First-principles data

CF<sub>2</sub>O<sub>3</sub>S<sub>2</sub> in P3<sub>1</sub>21 by r2SCAN+D3(BJ) -> cell volume per atom 13.4 A^3/atom
Ti3AlC2 in P63/mmc, -3% biaxial strain in the (11-20) plane by DFT-r2SCAN -> average DOS within approximately ±0.4 eV of the Fermi level 0.285 states/eV per atom, ΔE vs. the undeformed cell 29.31 meV atom⁻¹, ⟨σ<sub>∥</sub>⟩ (tension positive) -12.93 GPa
MgSiN2 in P-6m2 by r2SCAN+D3(BJ) -> cell volume per atom 12.8 A^3/atom
BiCu<sub>2</sub>InSe<sub>4</sub> in I-42m by MACE-MPA-0 (machine-learned potential) (remark: without LO-TO splitting) -> maximum zone-center phonon frequency (no LO-TO splitting) 178 cm⁻¹
In<sub>2</sub>Pd<sub>3</sub> in P-3m1 by DFT-HSE06 -> average DOS within approximately ±0.2 eV of the Fermi level 0.345 states/eV per atom
MnPSr in P4/nmm, 1.5 GPa by DFT-PBEsol -> relative volume change -3.375 %
InGaTe2 in I4cm by PET-MAD-S 1.6 (machine-learned potential) -> cell volume per atom 31.1 A^3/atom
Cu<sub>2</sub>TaV<sub>3</sub> in P1 by PET-OMAD-S (machine-learned potential) -> cell volume per atom 13.3 A^3/atom
Na3ClBr2 in P-3m1 by HSEsol+SOC -> bulk modulus B 24 GPa
MnAl2TiO6 in R3, -1% biaxial strain in the (0001) plane by DFT-PBEsol (remark: not the ground state) -> cell volume per atom 9.3 A^3/atom
K2NbBr4I2 in I4/mmm by SOGGA -> cell volume per atom 33.0 A^3/atom
BaO<sub>6</sub>SrTaZr in P4/nmm by DFT (LDA) (remark: doubtful: it includes the strain energy of another functional's geometry) -> E<sub>f</sub> -3.68 eV per atom
Ge<sub>5</sub>Hg<sub>6</sub>In<sub>2</sub>Sn<sub>3</sub>Sr<sub>4</sub> in Fmm2 by r2SCAN+SOC -> calculated energy band gap 0.00 eV
NbNi2Si in Fm-3m by DFT-r2SCAN -> index of refraction at 193 nm 1.805
BaCuGe<sub>2</sub>Zn in I-4m2 by HSE12 -> lowest zone-center optical phonon frequency (negative if imaginary) 62.16 cm⁻¹
Ca2ZnWO6 in I4/m, on the lattice of Sr2ZnWO6 by DFT-r2SCAN -> median optical transition energy 7.305 eV
Hf2CrAg in P4/mmm by DFT-PBEsol -> lowest zone-center optical phonon frequency (negative if imaginary) 78.45 cm⁻¹
Hf<sub>2</sub>SSe<sub>3</sub> in Pm by DFT-HSE06 -> calculated min. direct gap 1.437 eV; vs experiment: Hf2SSe3 (alloy, P-3m1): band gap = 1.35 eV (300 K, optical absorption edge)
HfRhSn in Pnma by vdW-DF2 -> average DOS within approximately ±0.4 eV of the Fermi level 0.576 states/eV per atom
ilmenite NiO<sub>3</sub>Ti, ε_[0001] = +2%, uniaxial by DFT-r2SCAN -> magnetic moment 0.40 Bohr magnetons per atom; vs experiment: unstrained NiO3Ti (R-3): saturation moment per atom = 0.446 μB (in a saturating field, 1.5 K, pulsed-field magnetisation)
HfAu4Ag in C2/m by HISS -> cell volume per atom 18.1 A^3/atom
Ge<sub>7</sub>Pb in P-4m2 by AM05 -> average DOS within approximately ±0.2 eV of the Fermi level 0.087 states/eV per atom
Bi<sub>3</sub>In<sub>2</sub>Sb in P-6m2, ε_[0001] = -3%, uniaxial by DFT-r2SCAN (remark: doubtful: the k-mesh, or the interpolation on it, may be too coarse) -> lattice parameter a 5.729 angstrom, lattice parameter c 6.309 angstrom, volumetric mass density 9.058 g cm⁻³, avg. NN distance r<sub>NN</sub> 3.145 angstrom, shortest Bi–neighbor distance in the first coordination shell 3.155 angstrom, maximum first-shell bond length around bismuth 3.671 angstrom
MoN<sub>2</sub>Zr in R-3m by MS2 -> average DOS within approximately ±0.2 eV of the Fermi level 0.511 states/eV per atom, average Fermi velocity 4.780 10⁵ m/s
BaHIO in P6<sub>3</sub>mc by DFT-PBEsol -> cell volume per atom 25.3 A^3/atom
CoNiAl in I4mm by DFT (LDA) -> calculated energy band gap 0.00 eV
Cl<sub>5</sub>K<sub>3</sub>Mn in I4/mcm, AFM, alternating (101) planes by DFT-PBEsol -> cell volume per atom 27.4 A^3/atom
Ge<sub>4</sub>N<sub>8</sub>PbSi in I-4, ε_[001] = -0.8%, uniaxial by DFT-HSE06 -> cell volume per atom 11.7 A^3/atom
In<sub>5</sub>Nb<sub>4</sub>Pt<sub>2</sub> in P2/m by DFT-PBEsol -> cell volume per atom 18.6 A^3/atom
HfKO<sub>6</sub>ScTi in F-43m by DFT-PBEsol -> cell volume per atom 12.3 A^3/atom
Ge<sub>2</sub>IrY in Cmcm by MACE-MPA-0 (machine-learned potential) -> E<sub>f</sub> -0.73 eV per atom
NpSi<sub>2</sub> in C2/c, ε_[010] = +3.6%, uniaxial by DFT-r2SCAN -> magnetic moment 0.00 Bohr magnetons per atom